Computed values

According to PBEsol, Ni at the Pt position (next to 2 Cu and 10 Pt) in CuPt8 (I4/mmm, #139) (4.17% Ni doping) has a unit-cell parameter a of 8.202 Å, a unit-cell edge length c of 3.885 Å, an average bond length at the dopant site (12 nearest neighbors) of 2.699 Å and a change in cell volume per atom of -0.994 %.

According to r²SCAN+D3(BJ), Se at the S position (next to 1 Mo and 2 Re) in ReMo2NbS8 (Pmm2, #25) (1 in every 16 substituted) has a unit-cell parameter a of 3.235 Å, a lattice parameter b of 12.00 Å, a unit-cell edge length c of 5.567 Å, an average bond length at the dopant site (3 nearest neighbors) of 2.536 Å and a change in cell volume per atom of 0.568 %.

According to r2SCAN, Ni2LaMgAs2 (P-3m1, #164) has a unit-cell parameter a of 4.124 Å, a unit-cell edge length c of 7.056 Å, a calculated density of 6.876 g/cm³, a mean nearest-neighbour distance of 2.566 Å and a closest atom–atom distance of 2.408 Å.

According to r2SCAN, IrCo4Al5 (Cmmm) has a unit-cell parameter a of 4.051 Å, a lattice parameter b of 20.19 Å, a unit-cell edge length c of 2.879 Å, a calculated density of 7.940 g/cm³, a mean nearest-neighbour distance of 2.447 Å and a closest atom–atom distance of 2.424 Å.

Experiment gives FeNi2 (awaruite, Pm-3m) a density of 8.1 g/cm³ (natural mineral, specific gravity, minor Co, S and SiO2). At the PBEsol level, FeNi2 (I4/mmm) shows a unit-cell parameter a of 2.477 Å, a unit-cell edge length c of 10.41 Å, a calculated density of 9.008 g/cm³, a mean nearest-neighbour distance of 2.463 Å and a closest atom–atom distance of 2.463 Å.

At the r²SCAN+D3(BJ) level, I substituting for Se (site 4 of 4) in InGa2TeSe2 (P1) (1 in 12) shows a unit-cell parameter a of 3.982 Å, a lattice parameter b of 8.741 Å, a unit-cell edge length c of 10.54 Å, an average bond length at the dopant site (3 nearest neighbors) of 2.900 Å and a change in cell volume per atom of 2.266 %.

At the HSE06 level, GeSi5 (P63mc) shows a unit-cell parameter a of 3.852 Å and a unit-cell edge length c of 19.09 Å.

According to r2SCAN, YC (C2/m) has a unit-cell parameter a of 12.40 Å, a lattice parameter b of 3.523 Å and a unit-cell edge length c of 8.912 Å.

At the r2SCAN level, Ge at the Fe position in GaCo2Fe (Fm-3m, #225) (1 in every 8 substituted) shows a unit-cell parameter a of 5.678 Å, an average bond length at the dopant site (8 nearest neighbors) of 2.454 Å and a change in cell volume per atom of 0.374 %.

At the r2SCAN level, Ce at the La position in Ru4LaB4 (P4_2/n, #86) (1 in every 4 substituted) shows a unit-cell parameter a of 7.535 Å, a unit-cell edge length c of 3.995 Å, an average bond length at the dopant site (16 nearest neighbors) of 3.068 Å and a change in cell volume per atom of -0.578 %.

According to r²SCAN+rVV10, Li at the Sn position in SnB2O3F2 (P31m, #157) (1 in every 8 substituted) has a unit-cell parameter a of 4.478 Å, a unit-cell edge length c of 4.603 Å, an average bond length at the dopant site (3 nearest neighbors) of 1.950 Å and a change in cell volume per atom of -2.223 %.

According to HSE06, Cr at the Ta position in wolframite-type TaGaO4 (1 in every 8 substituted) has a unit-cell parameter a of 4.578 Å, a lattice parameter b of 5.558 Å, a unit-cell edge length c of 4.947 Å, an average bond length at the dopant site (6 nearest neighbors) of 1.891 Å and a change in cell volume per atom of -0.983 %.

At the r2SCAN level, MnY2Se4 (I4_1/amd, #141) shows a unit-cell parameter a of 8.190 Å and a unit-cell edge length c of 11.58 Å.

At the r2SCAN level, WNb2Zr2C5 (Cm, #8) shows a unit-cell parameter a of 5.564 Å, a lattice parameter b of 3.213 Å and a unit-cell edge length c of 13.21 Å.

At the r2SCAN level, La3PAs2 (Immm, #71) shows a unit-cell parameter a of 4.349 Å, a lattice parameter b of 6.156 Å, a unit-cell edge length c of 13.06 Å, a calculated density of 5.677 g/cm³, a mean nearest-neighbour distance of 3.062 Å and a mean interatomic distance between lanthanum and its 6 nearest neighbouring atoms of 3.077 Å.

At the PBEsol level, Gd5Se2O10Br3 (C2/m, #12) shows a unit-cell parameter a of 12.29 Å, a lattice parameter b of 5.469 Å and a unit-cell edge length c of 10.01 Å.

According to r2SCAN, CaRh4P3 (P4/mmm) has a unit-cell parameter a of 3.961 Å and a unit-cell edge length c of 7.627 Å.

At the HSE06 level, Sn at the Pb position in a sheet of Pb2CaO2Cl2 (1 in every 10 substituted) shows a unit-cell parameter a of 3.849 Å, a lattice parameter b of 12.82 Å, a thickness excluding van der Waals radii of 3.878 Å, an average bond length at the dopant site (3 nearest neighbors) of 2.159 Å and an areal strain based on area per atom of -0.320 %.

When TeO2 (P41212) is measured, a = 4.808, c = 7.612 Å (diffraction). According to HSE06, α-TeO2 (P4_12_12, #92) has a unit-cell parameter a of 4.885 Å and a unit-cell edge length c of 7.724 Å.

According to r2SCAN, P substituting for Se in stannite Cu2ZnGeSe4 (I-42m) (1 in 16) has a unit-cell parameter a of 5.545 Å, a unit-cell edge length c of 11.22 Å, an average bond length at the dopant site (4 nearest neighbors) of 2.265 Å and a change in cell volume per atom of -0.954 %.

According to PBEsol, Sn3Ir4La2Sb (C222, #21) has a unit-cell parameter a of 6.344 Å, a lattice parameter b of 6.353 Å and a unit-cell edge length c of 10.67 Å.

According to r2SCAN, Zr at the Ti position (14-fold site) in ordered Hf0.5Ti1.5Al (P-3m1, #164) (5.56% Zr doping) has a unit-cell parameter a of 4.612 Å, a unit-cell edge length c of 5.684 Å, an average bond length at the dopant site (14 nearest neighbors) of 3.004 Å and a change in cell volume per atom of 1.010 %.

According to r2SCAN, Ti at the Al position (site 1 of 2) in Al2InAs3 (Cc, #9) (1 in every 12 substituted) has a unit-cell parameter a of 7.121 Å, a lattice parameter b of 12.38 Å, a unit-cell edge length c of 7.112 Å, an average bond length at the dopant site (4 nearest neighbors) of 2.525 Å and a change in cell volume per atom of 0.635 %.

At the r2SCAN level, P at the N position (site 2 of 6) in ZrHf6CN6 (Cm, #8) (1 in every 18 substituted) shows a unit-cell parameter a of 5.617 Å, a lattice parameter b of 3.246 Å, a unit-cell edge length c of 18.65 Å, an average bond length at the dopant site (6 nearest neighbors) of 2.454 Å and a change in cell volume per atom of 2.478 %.